## NbWCN (space group #43)
r2SCAN+SOC results
remark: doubtful: it includes the strain energy of another functional's geometry
ΔE relative to the Cm configuration: 0.077 meV atom⁻¹

## CoCu<sub>2</sub> (space group #225)
DFT-LDA results
enthalpy of formation: 0.74 eV/atom

## MgCd2ZnSe4 (space group Amm2), -2.4% uniaxial strain along [100]
PET-OMAD-S+D3(BJ) (machine-learned potential) results
E<sub>strained</sub> − E<sub>unstrained</sub>: 2.179 meV atom⁻¹
σ<sub>uniaxial</sub> (tensile > 0): -1.156 GPa

## Pd<sub>3</sub>Fe (space group #221), at the lattice parameters of Ni<sub>3</sub>Fe
optB88-vdW results
magnetic moment: 0.96 Bohr magnetons per atom
measured: unstrained Pd3Fe (Cu3Au type, Pm-3m): saturation moment per atom 1 μB (approximate value)

## ordered W<sub>0.5</sub>Mo<sub>0.5</sub>Te<sub>2</sub> (space group #187)
rev-vdW-DF2 results
remark: without LO-TO splitting
highest phonon wavenumber at q = 0 (without LO–TO splitting): 283 cm⁻¹

## δ′-LiAl<sub>3</sub>, +1.5% uniaxial strain parallel to [111]
PBE+D3 results
average volume per atom: 15.9 A^3/atom

## YGaAl<sub>2</sub>O<sub>6</sub> (space group #155), biaxial ε<sub>∥</sub> = +2%, (0001) plane
SevenNet-l3i5 (machine-learned potential) results
average volume per atom: 10.9 A^3/atom

## PtNi2 (space group P21/m), no spin
GGA-PBE results
density of states within about 0.2 eV of the Fermi energy: 2.542 states/eV per atom
relative energy E<sub>rel</sub> (FM-initialized state taken as zero): 54.90 meV per Ni atom

## ordered Ga<sub>0.5</sub>Al<sub>0.5</sub>As (space group #156)
SevenNet-l3i5+D3(BJ) (machine-learned potential) results
elastic modulus C<sub>44</sub>: 22.51 GPa
Poisson's ratio (Hill): 0.319
calculated Vickers hardness (empirical relation): 4.183 GPa
longitudinal wave speed c<sub>L</sub> in a polycrystal: 4.824 km s⁻¹
isotropic aggregate V<sub>S</sub>: 2.487 km s⁻¹
Debye temperature derived from elastic moduli: 292.2 K

## ordered Sc<sub>0.875</sub>In<sub>0.125</sub>N (space group #166), sheared by +1.12% between the [0001] and [1-100] axes
GGA-PBE results
remark: doubtful: the gap is so narrow that the bands may be inverted
directional harmonic mean hole mass ⟨1/m<sub>h</sub>*⟩⁻¹: 0.390 m₀

## Sc<sub>2</sub>Ge<sub>2</sub>S<sub>5</sub> (space group #164)
DFT-LDA results
lowest ω<sub>opt</sub>(Γ) (< 0 if imaginary): 35.76 cm⁻¹

## Sr<sub>2</sub>SnTiO<sub>6</sub> (space group #123)
BLYP results
average volume per atom: 13.5 A^3/atom

## ordered GeSe<sub>0.5</sub>Te<sub>0.5</sub> (space group #8), biaxial ε<sub>∥</sub> = -2%, (010) plane
GLLB-SC results
average electron effective mass: 0.27 m₀

## ordered W<sub>0.5</sub>Mo<sub>0.5</sub>S<sub>2</sub> (space group #160), biaxial ε<sub>∥</sub> = +1.5%, (0001) plane
PBE+D3(BJ) results
strain perpendicular to the (0001) plane: -0.756 %

## SrAl4 (space group I4/mmm), -3% uniaxial strain along [001]
r²SCAN results
density of states within about 0.2 eV of the Fermi energy: 0.243 states/eV per atom

## Al<sub>2</sub>B<sub>3</sub>N<sub>5</sub> (space group #5), biaxial ε<sub>∥</sub> = +3%, (001) plane
GGA-PBEsol results
maximum first-shell bond length around aluminum: 1.888 Å
strain perpendicular to the (001) plane: -1.673 %

## Fe<sub>2</sub>O<sub>3</sub> (ferric oxide) (space group #167), biaxial ε<sub>∥</sub> = -3%, (0001) plane
rigid-ion Morse (force field) results
average volume per atom: 9.2 A^3/atom
measured: unstrained Fe2O3 (C2/c): volume 10.07 Å³/atom (293 K, diffraction)

## CoNi<sub>3</sub>Si<sub>8</sub> (space group #221)
GGA-PBEsol results
enthalpy of formation: -0.51 eV/atom

## ordered HgGaS<sub>0.25</sub>Se<sub>1.75</sub> (space group #156)
r2SCAN+D3(BJ) results
theoretical bandgap: 0.00 eV

## CuBr, sheet
HSE results
EA: 3.23 eV

## Rb<sub>2</sub>CdSeSO<sub>6</sub> (space group #166)
GGA-PBE results
enthalpy of formation: -1.31 eV/atom

## SnPbHf<sub>2</sub>O<sub>6</sub> (space group #38), +2% biaxial strain parallel to (010), zero out-of-plane strain
DFT-LDA results
theoretical bandgap: 2.27 eV

## CoAl<sub>5</sub> (space group #10), biaxial ε<sub>∥</sub> = +2%, (001) plane
GGA-PBE results
average volume per atom: 15.0 A^3/atom

## NbTaN2 (space group P-6m2), -1.5% biaxial strain in the (0001) plane, other dimensions held
GGA-PBE results
density of states within about 0.4 eV of the Fermi energy: 0.176 states/eV per atom
E<sub>strained</sub> − E<sub>unstrained</sub>: 13.04 meV atom⁻¹
average of the two in-plane principal stresses (tension taken as positive): -13.29 GPa